Calculated properties

| compound | symmetry | case | method | remark | result | lab value |
|---|---|---|---|---|---|---|
| monoclinic Mg2InAl3O8 | Cm | neutral vacant O site (site 6 of 8), cell size N_atoms = 56 | AM05 | - | calculated widest gap near the Fermi level 1.704 eV; calculated gap between filled and empty levels 1.704 eV | - |
| mullite-type Bi2Al4O9 | - | neutral vacant Al site (4-fold site), cell size N_atoms = 30 | HSE06@PBE | - | calculated widest gap near the Fermi level 1.791 eV; calculated gap between filled and empty levels 0.721 eV; net spin moment of the cell 3 μB; largest spin moment on one atom 0.403 μB | - |
| stishovite (silica) | - | O-site N, doped with 6.25% nitrogen | LDA | - | calculated widest gap near the Fermi level 4.868 eV; calculated gap between filled and empty levels 0.311 eV | undoped SiO2 (P42/mnm): optical gap = 8.75 eV (single crystal, 290 K, optical absorption threshold) |
| Al2PAs | R3m | Se substituting for As, 1 in 13 | mBJ | - | calculated widest gap near the Fermi level 2.091 eV; calculated gap between filled and empty levels 0.000 eV | - |
| SiSSe | P3m1 | - | HSEsol | - | calculated widest gap near the Fermi level 1.296 eV; calculated gap between filled and empty levels 1.296 eV | - |
| monoclinic nickel phosphorus trisulfide | C2/m | neutral S-on-Ni antisite, cell size N_atoms = 30 | B3LYP | - | calculated widest gap near the Fermi level 2.012 eV; calculated gap between filled and empty levels 2.012 eV; net spin moment of the cell 2 μB; largest spin moment on one atom 1.425 μB | undoped NiPS3 (C2/m): band gap = 1.6 eV |
| tetragonal lead-tin yellow type I | P42/mbc | Sn-site Bi, 1/4 substitution | r2SCAN | - | calculated widest gap near the Fermi level 1.289 eV; calculated gap between filled and empty levels 0.049 eV | - |
| rock-salt PbTe | Fm-3m | - | PBE | - | calculated widest gap near the Fermi level 0.799 eV; calculated gap between filled and empty levels 0.799 eV | band gap = 0.19 eV (rock salt, 4 K, earlier experiment) |
| hexagonal lithium niobite | P63/mmc | with +1% equibiaxial strain applied parallel to (0001) | HSE06 | - | calculated widest gap near the Fermi level 2.289 eV; calculated gap between filled and empty levels 2.289 eV | - |
| monoclinic ThTe2I2 | C2/m | - | HSEsol | - | calculated widest gap near the Fermi level 1.503 eV; calculated gap between filled and empty levels 1.503 eV | - |
| CuPt-ordered Ga2PAs | - | - | PBEsol+D3 | - | calculated widest gap near the Fermi level 0.359 eV; calculated gap between filled and empty levels 0.359 eV | GaP0.5As0.5 (alloy, F-43m): band gap = 2.05 eV |
| trigonal W2SSe3 | P3m1 | W-site Mo (next to 3 S and 3 Se), 1/8 substitution | GFN1-xTB (tight binding) | doubtful: it relaxed to a cell whose proportions differ from the given one's by over 8% | calculated widest gap near the Fermi level 1.273 eV; calculated gap between filled and empty levels 1.273 eV | - |
| cotunnite-type calcium hydride | - | neutral vacant H site (4-fold site), cell size N_atoms = 24 | PBE0 | doubtful | calculated widest gap near the Fermi level 2.364 eV; calculated gap between filled and empty levels 2.188 eV; net spin moment of the cell 1 μB; largest spin moment on one atom 0.058 μB | - |
| monoclinic MgZnO2 | C2/m | - | LDA+U | - | calculated widest gap near the Fermi level 2.821 eV; calculated gap between filled and empty levels 2.821 eV | Mg0.5Zn0.5O (alloy): band gap = 4.5 eV (film, metastable solid solution) |
| orthorhombic Ga3AlN4 | Amm2 | - | HSE06 | - | calculated widest gap near the Fermi level 3.567 eV; calculated gap between filled and empty levels 3.567 eV | Al0.25Ga0.75N (alloy): optical gap = 4.2 eV (film, nanostructure, 10 K, approximate absorption edge, waveguide layer in GaN quantum dot heterostructure, photoluminescence excitation) |
| tetragonal Li2ClBr | P4/mmm | neutral Li interstitial, cell size N_atoms = 32 | PBE+D3(BJ) | - | calculated widest gap near the Fermi level 4.342 eV; calculated gap between filled and empty levels 0.708 eV | - |
| willemite-II Si3N4 | I-43d | - | LDA | - | calculated widest gap near the Fermi level 3.966 eV; calculated gap between filled and empty levels 3.966 eV | Si3N4 (amorphous): band gap = 5.0 eV (298 K) |
| tetragonal thallium iodide | I4/mmm | with +1% equibiaxial strain applied parallel to (001) | PBE0 | - | calculated widest gap near the Fermi level 3.760 eV; calculated gap between filled and empty levels 3.760 eV | unstrained TlI (Cmcm): band gap = 2.79 eV |
| SiGe7 | Cmm2 | P substituting for Ge (site 4 of 4), under -1% of biaxial strain in the (110) plane, 1 in 28 | mBJ | - | calculated widest gap near the Fermi level 0.586 eV; calculated gap between filled and empty levels 0.000 eV | - |
| orthorhombic Mo2SSe3 | Pmn21 | Se-site Cl (site 1 of 3), 1/12 substitution | GFN1-xTB (tight binding) | - | calculated widest gap near the Fermi level 0.363 eV; calculated gap between filled and empty levels 0.000 eV | - |
| wurtzite AgBr | P63mc | Te substituting for Br, 1 in 24 | PBEsol | - | calculated widest gap near the Fermi level 0.740 eV; calculated gap between filled and empty levels 0.000 eV | undoped AgBr (Fm-3m): band gap = 2.81 eV (approximate) |
| W5S6Se4 | Cm | neutral Se interstitial, 30-atom cell | HSE06@PBE | - | calculated widest gap near the Fermi level 1.433 eV; calculated gap between filled and empty levels 1.433 eV | - |
| orthorhombic HfSn2GeO8 | Cmm2 | Sn-site Bi (site 1 of 2), 1/4 substitution | HSE06 | - | calculated widest gap near the Fermi level 1.638 eV; calculated gap between filled and empty levels 0.000 eV | - |
| Cu2Cd3Sn3O8 | C2 | Ag substituting for Sn (site 2 of 2), 1 in 6 | PBE+D3 | - | calculated widest gap near the Fermi level 0.302 eV; calculated gap between filled and empty levels 0.000 eV | - |
| Al4P3As | Amm2 | Pb substituting for Al (next to 2 As and 2 P), 6.25% Pb | PBE+D3 | - | calculated widest gap near the Fermi level 1.017 eV; calculated gap between filled and empty levels 0.000 eV | - |
| monoclinic WMo3O12 | Pm | O-site N (site 10 of 12), doped with 4.17% nitrogen | PBE | doubtful | calculated widest gap near the Fermi level 0.384 eV | - |
| trigonal Na2PdC2 | P-3m1 | - | r2SCANh | - | calculated widest gap near the Fermi level 1.531 eV; calculated gap between filled and empty levels 1.531 eV | smallest direct gap = 2.09 eV (powder, diffuse reflectance) |
| GaAlS3 | C2/m | neutral S vacancy (next to 3 Al and 1 Ga), 30-atom cell | HSE06@PBE | - | calculated widest gap near the Fermi level 2.050 eV; calculated gap between filled and empty levels 2.050 eV | - |
| GeSi5 | P-1 | Sb substituting for Ge, 1 in 4 | GFN1-xTB (tight binding) | - | calculated widest gap near the Fermi level 0.251 eV; calculated gap between filled and empty levels 0.000 eV | - |
| hexagonal Mg2Sn3O8 | P63mc | Mg-site Au (4-fold site), 1/4 substitution | r2SCAN | - | calculated widest gap near the Fermi level 1.126 eV; calculated gap between filled and empty levels 0.000 eV | - |
| Bi5SbTe9 | - | two-dimensional (2D) nanosheet | LAK | - | calculated widest gap near the Fermi level 1.160 eV; calculated gap between filled and empty levels 1.160 eV | - |
| rhombohedral InAlAs2 | R3m | As-site Sn (next to 1 Al and 3 In), doped with 7.14% tin | PBEsol | - | calculated widest gap near the Fermi level 0.214 eV; calculated gap between filled and empty levels 0.000 eV | - |